Simulation summary

PBE+D3(BJ) run on rutile tungsten(IV) oxide (P4_2/mnm) finished: volume per atom = 11.2 Å³/atom [expt.: WO2 (P21/c): volume = 11.09 Å³/atom (diffraction)]
LDA run on rhombohedral W3Re (R-3m) finished: mass per unit volume = 20.29 g/cm3, mean nearest-neighbor separation = 2.693 Å, lattice parameter along the a axis = 8.792 Å, unit cell dimension c = 2.706 Å, average distance from the Re site to its 8 nearest neighbors = 2.697 Å
r2SCAN run on hexagonal TaWCN (P-6) finished: formation energy = -0.53 eV/atom
PBEsol run on trigonal CdZn5S6 (P3m1) finished: volume per atom = 20.0 Å³/atom
EAM (force field) run on orthorhombic ordered W0.5Mo0.5 (Cmmm), +0.5% uniaxial strain along [001] finished: E_strain = 0.450 meV/atom, uniaxial stress (tension positive) = 1.820 GPa
PBEsol run on Ti3Al5 (Pmmm), +2% uniaxial strain along [100] finished: average DOS within approximately ±0.2 eV of the Fermi level = 0.605 states/eV per atom, E_strain = 3.003 meV/atom, uniaxial stress (tension positive) = 3.154 GPa
PBE run on Ni4SiGe3 (Pm) finished: lattice parameter along the a axis = 5.358 Å, lattice constant b = 3.437 Å, unit cell dimension c = 5.804 Å, mass per unit volume = 7.468 g/cm3, mean nearest-neighbor separation = 2.339 Å, β angle of the conventional unit cell = 90.02 deg
PET-MAD-S 1.6 (machine-learned potential) run on orthorhombic ordered Ge0.5Si0.5O2 (Pnc2) finished: volume per atom = 8.4 Å³/atom
r2SCAN run on orthorhombic lithium strontium vanadate (Cmcm) finished: magnetic moment = 0.00 μB per atom
PBEsol run on rhombohedral LaSc2LuO6 (R32) finished: calculated band gap = 3.70 eV
PBEsol run on orthorhombic Hf2ZrAl (Pmm2), -0.8% biaxial strain in the (010) plane finished: calculated band gap = 0.00 eV
LDA run on zinc-blende tantalum(III) nitride (F-43m) finished: average DOS within approximately ±0.2 eV of the Fermi level = 0.613 states/eV per atom, ⟨v_F⟩ = 4.116 10⁵ m/s
LDA run on SrSnO2 (P4mm) finished: volume per atom = 15.9 Å³/atom
r2SCANh run on hexagonal K5AgTe3 (P-62m) finished: calculated smallest direct gap = 2.104 eV
PBEsol run on RuFe6 (C2/m), +3% uniaxial strain along [010] finished: magnetic moment = 2.05 μB per atom
PBEsol run on cubic Pd3Sn (Pm-3m), on the lattice of Ti3Sn (remark: doubtful: differences from other cells or methods may come from unequal k-meshes, smearings or other settings) finished: Voigt–Reuss–Hill shear modulus = 40.77 GPa, Young's modulus E in the Hill approximation = 107.7 GPa, C11 = 143.3 GPa, C12 = 78.15 GPa, C44 = 47.36 GPa, polycrystalline Poisson's ratio ν (Hill average) = 0.320
PET-OMAD-S (machine-learned potential) run on trigonal Hg3S2Se (P3m1) finished: volume per atom = 26.5 Å³/atom
r2SCAN run on wurtzite InP (P63mc) finished: volume per atom = 25.7 Å³/atom [expt.: InP (F-43m): volume = 25.03 Å³/atom (diffraction)]
vdW-DF-cx run on trigonal zinc silicon nitride (P3m1) finished: electron effective mass m* = 0.23 m_0
HSE06 run on hexagonal ordered W0.5Mo0.5STe (P-6m2) finished: calculated band gap = 0.24 eV
PET-OMat-S (machine-learned potential) run on monoclinic AlB4P5 (Cm) finished: Debye temperature Θ_D from the average sound velocity = 839.0 K
GFN1-xTB (tight binding) run on monoclinic ordered WS0.75SeTe0.25 (Cm), +0.8% uniaxial strain along [010] (remark: doubtful: it relaxed to a cell whose proportions differ from the given one's by over 8%) finished: electron effective mass m* = 0.66 m_0
LDA run on hexagonal germanium(II) selenide (P6_3/mmc) finished: volume per atom = 21.3 Å³/atom [expt.: GeSe (Pnma): volume = 22.57 Å³/atom (diffraction)]
PBEsol run on Ge3N2O3 (Cmc21) finished: volume per atom = 10.9 Å³/atom